{"compound": "Ni3Zn3In2", "space_group": "Pmm2", "method": "MACE-MPA-0 (machine-learned potential)", "incompressibility [GPa]": 98}
{"compound": "AgCuAl4", "space_group": "P4/mmm", "method": "MACE-MPA-0 (machine-learned potential)", "remark": "without LO-TO splitting", "top zone-centre optical mode [cm⁻¹]": 291}
{"compound": "FePtPdNi", "space_group": "Pmmm", "system": "-2.4% biaxial strain in the (010) plane", "method": "EAM (force field)", "E(ε) − E(0) [meV per atom]": 9.128, "average in-plane stress (tensile positive) [GPa]": -4.949}
{"compound": "SnGe₂C", "space_group": "R3m, #160", "method": "MACE-MPA-0 (machine-learned potential)", "cell volume per atom [Å3/atom]": 20}
{"compound": "KInClBr", "space_group": "P4mm, #99", "system": "(100) biaxial strain, ε = +2%", "method": "DFT-PBE", "cell volume per atom [Å3/atom]": 31}
{"compound": "InAlB2Sb4", "space_group": "Cm", "method": "DFT (LDA)", "electronic DOS in a window of about ±0.2 eV centered on the Fermi energy [states/eV per atom]": 0.129}
{"compound": "Sb₃O₇F", "space_group": "Cmmm, #65", "system": "(010) biaxial strain, ε = +1%", "method": "PET-OMat-S (machine-learned potential)", "cell volume per atom [Å3/atom]": 13}
{"compound": "Al₃NPAs", "space_group": "P3m1, #156", "system": "(0001) biaxial strain, ε = -1.6%", "method": "DFT-HSE06", "calculated energy gap [eV]": 0.0}
{"compound": "GeSiN₂O", "space_group": "Cm, #8", "system": "(100) biaxial strain, ε = -1.6%", "method": "DFT-PBE", "cell parameter a [Å]": 5.732, "cell length b [Å]": 9.053, "lattice constant c [Å]": 4.969, "ρ_calc [g/cm³]": 3.728, "average nearest-neighbor distance [Å]": 1.723, "longest Ge bond length in the first coordination shell [Å]": 1.849}
{"compound": "SnS₂", "system": "free-standing 2D crystal, +1.5% in-plane biaxial strain", "method": "HSE06@PBE", "calculated smallest direct gap [eV]": 2.697}
{"compound": "FeCo₃", "space_group": "Pm3̄m, #221", "method": "EAM (force field)", "cell volume per atom [Å3/atom]": 11}
{"compound": "PNbS4", "space_group": "I-4", "system": "+2% biaxial strain in the (001) plane", "method": "SevenNet-l3i5 (machine-learned potential)", "lowest zone-centre optic mode frequency (negative when imaginary) [cm⁻¹]": 67.52}
{"compound": "KBr", "space_group": "F4̄3m, #216", "method": "r2SCAN+D4", "calculated smallest direct gap [eV]": 4.878, "expt.": "KBr (Fm-3m): band gap = 7.4 eV"}
{"compound": "hexagonal WO₃", "space_group": "P6/mmm, #191", "system": "applied [112̄0]–[11̄00] shear of +1.5%", "method": "DFT-PBE", "me* [m₀]": 0.26, "expt.": "unstrained WO3 (P21/c): electron mass = 0.9 m_e (298 K, approximate value)"}
{"compound": "Li₂AuSn", "space_group": "F4̄3m, #216", "system": "(111) biaxial strain, ε = -1.2%", "method": "SevenNet-l3i5 (machine-learned potential)", "cell volume per atom [Å3/atom]": 17, "expt.": "unstrained Li2AuSn (F-43m): volume = 16.68 Å³/atom (diffraction)"}
{"compound": "Ga₂AlNAs₂", "space_group": "I4̄m2, #119", "method": "DFT-PBE", "remark": "doubtful", "Voigt–Reuss–Hill shear modulus [GPa]": 44.77, "polycrystalline Young's modulus (Hill) [GPa]": 113.5, "elastic stiffness constant C11 [GPa]": 147.9, "elastic stiffness constant C12 [GPa]": 40.15, "elastic stiffness constant C13 [GPa]": 58.13, "elastic stiffness constant C33 [GPa]": 123.4}
{"compound": "TiNbAl₂", "space_group": "Pmmm, #47", "system": "lattice fixed to that of TiWAl₂", "method": "DFT-PBEsol", "electronic DOS in a window of about ±0.2 eV centered on the Fermi energy [states/eV per atom]": 0.671, "average Fermi velocity [10⁵ m/s]": 3.843}
{"compound": "SnGe₅", "space_group": "Imm2, #44", "method": "DFT-r2SCAN", "electronic DOS in a window of about ±0.2 eV centered on the Fermi energy [states/eV per atom]": 0.009}
{"compound": "CsAlH₄", "space_group": "I4̄m2, #119", "method": "MACE-MPA-0 (machine-learned potential)", "ΔHf [eV per atom]": -0.2, "expt.": "CsAlH4 (phase not stated): formation enthalpy = -165 kJ/mol (298 K)"}
{"compound": "grattarolaite (Fe₃PO₇)", "method": "DFT-r2SCAN", "remark": "not the ground state", "calculated energy gap [eV]": 1.3}
{"compound": "In2GaAs3", "space_group": "I-4m2", "method": "rSCAN", "calculated energy gap [eV]": 0.2}
{"compound": "ordered Ge₀.₅Si₀.₅O₂", "space_group": "C222₁, #20", "method": "DFT-PBE", "me* [m₀]": 0.54}
{"compound": "Hf₂ZrS₃Se₃", "system": "free-standing 2D crystal, uniaxial ε = +2% along the shortest lattice translation", "method": "DFT-PBEsol", "hole effective mass (harmonic mean over directions) [m₀]": 0.206, "E(ε) − E(0) [meV per atom]": 3.364, "uniaxial stress (tension positive) [N/m]": 1.413}
{"compound": "ordered Hf₀.₂₅Ti₀.₇₅O₂", "space_group": "C2/m, #12", "system": "(100) biaxial strain, ε = -1%", "method": "DFT-PBEsol", "remark": "doubtful", "me* [m₀]": 0.90}
{"compound": "WTiO4", "space_group": "Cmmm", "system": "+2.25% uniaxial strain along [001], other dimensions held", "method": "PET-OMAD-S (machine-learned potential)", "E(ε) − E(0) [meV per atom]": 6.460, "uniaxial stress σ (positive in tension) [GPa]": 8.311}
{"compound": "rutile MnF2", "space_group": "P42/mnm", "method": "DFT-PBEsol", "remark": "not the ground state", "cell volume per atom [Å3/atom]": 13, "expt.": "volume = 13.11 Å³/atom (diffraction)"}
{"compound": "TaMoSe₃Te", "space_group": "P3m1, #156", "system": "uniaxial strain ε = -0.5% along [11̄00]", "method": "r2SCAN+rVV10", "electronic DOS in a window of about ±0.2 eV centered on the Fermi energy [states/eV per atom]": 0.523}
{"compound": "O1-NiO₂", "space_group": "P3̄m1, #164", "system": "(0001) biaxial strain, ε = +1%", "method": "PBE+D3(BJ)", "remark": "doubtful", "static k value": 16}
{"compound": "Ta₂W₃N₅", "space_group": "Cm, #8", "system": "(010) biaxial strain, ε = +3%", "method": "revTPSS", "electronic DOS in a window of about ±0.2 eV centered on the Fermi energy [states/eV per atom]": 0.445}
{"compound": "V2CN", "space_group": "P4/mmm", "method": "DFT-PBEsol", "electronic DOS in a window of about ±0.2 eV centered on the Fermi energy [states/eV per atom]": 0.629, "average Fermi velocity [10⁵ m/s]": 4.692}
{"compound": "Ba2AgInO4", "space_group": "P4/mmm", "method": "PW91", "cell volume per atom [Å3/atom]": 19}
{"compound": "Mg2CdZn2O5", "space_group": "R3m", "system": "+1% uniaxial strain along [11-20]", "method": "DFT-PBE", "hole effective mass (harmonic mean over directions) [m₀]": 0.945, "E(ε) − E(0) [meV per atom]": 0.370, "uniaxial stress σ (positive in tension) [GPa]": 0.974}